Simulation summary

hexagonal Pr5CuBi3 in P6_3/mcm, no. 193
functional: r2SCAN
mean atomic volume: 30.1 Å^3/atom

monoclinic vanadium dioxide in C2/m, no. 12
functional: PBE
mean atomic volume: 17.1 Å^3/atom
measured: VO2 (P21/c): volume = 9.79 Å³/atom (diffraction)

cubic Lu2ZnO4 in Fd-3m, no. 227
functional: HSE06
mean atomic volume: 13.6 Å^3/atom

LiCu3ZrS4 in P-43m
functional: HSE06
mean atomic volume: 19.9 Å^3/atom

hexagonal InC3Te in P-6m2, no. 187
functional: r²SCAN+rVV10
mean atomic volume: 20.1 Å^3/atom

tetragonal CsScTe2 in I-42d, no. 122
functional: HSEsol
mean atomic volume: 43.9 Å^3/atom

tetragonal SrAuAl3 in I4mm, no. 107
functional: r2SCAN
mean atomic volume: 21.4 Å^3/atom

tetragonal Cr2O(PO4) in I4_1/amd, no. 141
functional: PBE
mean atomic volume: 11.3 Å^3/atom

rhombohedral AgCuO2 in R-3m, no. 166
functional: r2SCAN
mean atomic volume: 11.7 Å^3/atom
measured: volume = 12.39 Å³/atom (diffraction)

tetragonal Ti5AlSn2 in I4/mcm, no. 140
functional: r2SCAN
mean atomic volume: 18.1 Å^3/atom

tetragonal CsLiMn2As2 in P4/nmm, no. 129
functional: r²SCAN+rVV10
mean atomic volume: 23.0 Å^3/atom

monoclinic KAg8Mn4Cl24 in C2/m, no. 12
functional: r²SCAN+U+rVV10
mean atomic volume: 24.7 Å^3/atom

cubic titanium difluoride in Fm-3m, no. 225
functional: PBE
mean atomic volume: 11.6 Å^3/atom
measured: volume = 11.42 Å³/atom (diffraction)

triclinic Na2Pd2O3 in P-1, no. 2
functional: r2SCAN
mean atomic volume: 12.6 Å^3/atom

Pa5U2N12 in P-1
functional: PBE
mean atomic volume: 14.5 Å^3/atom

monoclinic LuPa2Sc2Pt5 in P2_1/m, no. 11
functional: r2SCAN
mean atomic volume: 20.6 Å^3/atom

SrAl2O4 in Ama2
functional: r2SCAN
mean atomic volume: 13.8 Å^3/atom
measured: SrAl2O4 (P21): volume = 13.71 Å³/atom (diffraction)

Y5Si3 in P63/mcm
functional: PBE
mean atomic volume: 24.7 Å^3/atom

Ba2SbCl in Pnma
functional: r²SCAN+rVV10
mean atomic volume: 39.1 Å^3/atom

monoclinic BeCdP2Se in P2_1/c, no. 14
functional: PBE
mean atomic volume: 20.6 Å^3/atom

monoclinic KSbS2 in C2/c, no. 15
functional: HSEsol
mean atomic volume: 28.6 Å^3/atom

Pt3Hg in I4/mmm
functional: r2SCAN
mean atomic volume: 16.4 Å^3/atom

hexagonal TiVNi2Ga2 in P6_3/mmc, no. 194
functional: r2SCAN
mean atomic volume: 13.3 Å^3/atom

orthorhombic LaMoN3 in Pna2_1, no. 33
functional: r2SCAN
mean atomic volume: 13.1 Å^3/atom

orthorhombic RbCuZrS3 in Cmcm, no. 63
functional: r²SCAN+rVV10
mean atomic volume: 22.2 Å^3/atom

tetragonal ZrCo3 in P-4m2, no. 115
functional: PBE
mean atomic volume: 13.3 Å^3/atom

orthorhombic tungsten ditelluride in Pmn2_1, no. 31
functional: r²SCAN+rVV10
mean atomic volume: 26.3 Å^3/atom

cubic BaThS6 in Pm-3, no. 200
functional: r2SCAN
mean atomic volume: 22.4 Å^3/atom

orthorhombic Ga2SiSe4 in I222, no. 23
functional: r2SCAN
mean atomic volume: 26.9 Å^3/atom

V2O5 in I213
functional: r2SCAN
mean atomic volume: 29.0 Å^3/atom
measured: V2O5 (Pmmn): volume = 12.65 Å³/atom (diffraction)

rhombohedral Sc4Pt7Ga6 in R-3m, no. 166
functional: r2SCAN
mean atomic volume: 17.7 Å^3/atom

NaBaPt2As2 in P-3m1
functional: r2SCAN
mean atomic volume: 23.7 Å^3/atom